DFT results

We ran DFT-PBE on CoNiGe2 (space group Pmc2_1) and found that its unit-cell edge length a is 3.428 Å, its unit-cell parameter b is 5.944 Å, its cell parameter along the c axis is 5.299 Å, its density ρ is 8.087 g/cm^3, its avg. NN distance rNN is 2.344 Å and its shortest Ni–neighbor distance in the first coordination shell is 2.349 Å.

When La3ScO6 (space group Pm) is calculated with DFT-r2SCAN, the avg. NN distance at the Sc site (4 neighbors) is 2.028 Å.

When K5RbS6 (space group Amm2) ((100) biaxial strain, ε∥ = -4.5%, ε⊥ = 0) is calculated with DFT-PBE (remark: without LO-TO splitting), the top zone-centre optical mode is 484 cm-1.

When Sn2Ta2O7 (space group Fd-3m) is calculated with DFT-PBEsol, the density ρ is 7.919 g/cm^3, the avg. NN distance rNN is 2.074 Å, the unit-cell edge length a is 10.61 Å and the avg. NN distance at the Sn site (2 neighbors) is 2.296 Å. As measured, Sn2Ta2O7 (Fd-3m) has a density of 8.33 g/cm³ (sukulaite, synthetic) and a = 10.57 Å (sukulaite).

We ran rigid-ion Morse (force field) on anatase titania and found that its ΘD (elastic) is 673.0 K. When TiO2 (rutile, P42/mnm) is measured, the Debye temperature is 758 K (single crystal, calorimetric, low-temperature limit, helium range).

We ran rVV10 on CsCl-type AuLi (space group Pm-3m) and found that its Voigt-Reuss-Hill Poisson ratio ν_VRH is 0.395.

When a freestanding sheet of SnBiSbTe4 is calculated with HSE06@PBE, the electron affinity is 4.25 eV.

When CoPt4Pd3Si8 (space group Pm) (under uniaxial strain of +3.6% in the [100] direction) is calculated with DFT-r2SCAN, the maximum first-shell bond length around silicon is 2.841 Å and the mean lateral strain ε_lat is -1.134 %.

We ran DFT-r2SCAN on ordered Ta0.5Nb0.5P (space group Imm2) (biaxially strained by +3% in the (001) plane) and found that its average volume per atom is 16.5 Å^3/atom.

We ran DFT-PBEsol on a freestanding sheet of NbReS4 (biaxial strain ε∥ = +2.4%) and found that its effective mass of electrons is 1.25 m0.

We ran PBE+U on Ag3Co3MnO8 (space group R-3m) and found that its formation energy per atom is -1.10 eV per atom.

We ran PBE0 on GeZnO2 (space group R-3m) and found that its computed minimum vertical band gap is 2.067 eV.

When CdZn3O4 (space group R3m) (on the lattice of MgZn3O4) is calculated with DFT-PBE, the computed minimum vertical band gap is 0.152 eV. In the lab, CdZn3O4 (alloy, P63mc) shows a band gap of 2.46 eV (film, near-band-edge luminescence).

When HfNbW2Si4 (space group Pmm2) is calculated with DFT-r2SCAN, the formation energy per atom is -0.17 eV per atom.

When AgAl3 (space group C2/m) ((001) biaxial strain, ε∥ = +1.6%, ε⊥ = 0) is calculated with DFT (LDA) (remark: doubtful: the k-mesh, or the interpolation on it, may be too coarse), the electronic DOS in a window of about ±0.2 eV centered on the Fermi energy is 0.320 states/eV per atom.

When a sheet of SnSSe is calculated with SevenNet-0 (machine-learned potential), the lowest zone-center optical phonon frequency (negative if imaginary) is 111.5 cm-1.